Simulation summary

Ca2VO4 (P42/ncm, No. 138) was studied in r²SCAN+U, where its largest local moment equals 0.76 μB, its saturation magnetic polarisation Js equals 0.00 T and its FM stabilisation energy against the most favourable competing order equals -40 meV per magnetic atom.
Within r²SCAN+U+rVV10, MnCl (P21/m) is found to have a largest local moment of 4.46 μB, a saturation magnetic polarisation Js of 0.00 T and a FM stabilisation energy against the most favourable competing order of -234.5 meV per magnetic atom.
NiFe2CrO6 (R3) was studied in r2SCAN meta-GGA, where its largest local moment equals 3.71 μB, its saturation magnetic polarisation Js equals 0.00 T, its spin polarization ratio at the Fermi energy (absolute value) equals 100 % and its FM stabilisation energy against the most favourable competing order equals -171 meV per magnetic atom.
YbNi4B (P6/mmm, No. 191) was studied in r2SCAN meta-GGA, where its largest local moment equals 0.49 μB, its saturation magnetic polarisation Js equals 0.00 T, its spin polarization ratio at the Fermi energy (absolute value) equals 0.0 % and its FM stabilisation energy against the most favourable competing order equals -12 meV per magnetic atom.
Within r2SCAN meta-GGA, MnCoNi2 (I4/mmm, No. 139) is found to have a largest local moment of 3.48 μB, a saturation magnetic polarisation Js of 1.75 T, a spin polarization ratio at the Fermi energy (absolute value) of 52 % and a FM stabilisation energy against the most favourable competing order of 56 meV per magnetic atom.
Within DFT (PBE), Cs3MnS4 (P-421c, No. 114) is found to have a largest local moment of 1.63 μB, a saturation magnetic polarisation Js of 0.00 T and a FM stabilisation energy against the most favourable competing order of -1 meV per magnetic atom.
KReCl6 (P42/m, No. 84) was studied in r2SCAN meta-GGA, where its largest local moment equals 1.24 μB, its saturation magnetic polarisation Js equals 0.10 T, its spin polarization ratio at the Fermi energy (absolute value) equals 100 % and its FM stabilisation energy against the most favourable competing order equals 14 meV per magnetic atom.
Sr2HfReO6 (P21/c, No. 14) was studied in r2SCAN meta-GGA, where its largest local moment equals 1.22 μB and its FM stabilisation energy against the most favourable competing order equals -468 meV per magnetic atom.
Li6Mn5O8 (C2, No. 5) was studied in r2SCAN meta-GGA, where its largest local moment equals 3.79 μB, its saturation magnetic polarisation Js equals 0.00 T and its FM stabilisation energy against the most favourable competing order equals -231 meV per magnetic atom.
palladium(II) bromide (PdBr2) (R-3m, No. 166) was studied in r2SCAN meta-GGA, where its largest local moment equals 1.14 μB, its saturation magnetic polarisation Js equals 0.00 T and its FM stabilisation energy against the most favourable competing order equals -14 meV per magnetic atom.
Within r2SCAN meta-GGA, Mn5NiRhPd (Immm, No. 71) is found to have a largest local moment of 3.90 μB, a saturation magnetic polarisation Js of 1.42 T, a spin polarization ratio at the Fermi energy (absolute value) of 12 % and a FM stabilisation energy against the most favourable competing order of -70 meV per magnetic atom.
Within r²SCAN+rVV10, Ba3MnO4 (Pmn21, No. 31) is found to have a largest local moment of 3.88 μB, a saturation magnetic polarisation Js of 0.00 T and a FM stabilisation energy against the most favourable competing order of -13 meV per magnetic atom.
NiTa2Se4 (P-3m1, No. 164) was studied in r²SCAN+rVV10, where its largest local moment equals 0.95 μB, its saturation magnetic polarisation Js equals 0.00 T, its spin polarization ratio at the Fermi energy (absolute value) equals 0.0 % and its FM stabilisation energy against the most favourable competing order equals -1 meV per magnetic atom.
Within r2SCAN meta-GGA, spinel cadmium ferrite is found to have a largest local moment of 3.91 μB, a saturation magnetic polarisation Js of 0.00 T and a FM stabilisation energy against the most favourable competing order of -56 meV per magnetic atom.
Ca2Mn3O8 (R-3m) was studied in r2SCAN meta-GGA (remark: the magnetic order is undecided), where its largest local moment equals 2.55 μB, its saturation magnetic polarisation Js equals 0.70 T and its FM stabilisation energy against the most favourable competing order equals 0.0 meV per magnetic atom. Experimentally, Ca2Mn3O8 (C2/m) has an ordered moment of 2.5 μB (for Mn, give or take 0.2, the larger of two Mn sites' moments, at 4 K, by neutron diffraction, on a powder).
Tc3Fe (P63/mmc, No. 194) was studied in r2SCAN meta-GGA, where its largest local moment equals 2.54 μB, its saturation magnetic polarisation Js equals 0.38 T, its spin polarization ratio at the Fermi energy (absolute value) equals 49 % and its FM stabilisation energy against the most favourable competing order equals 52 meV per magnetic atom.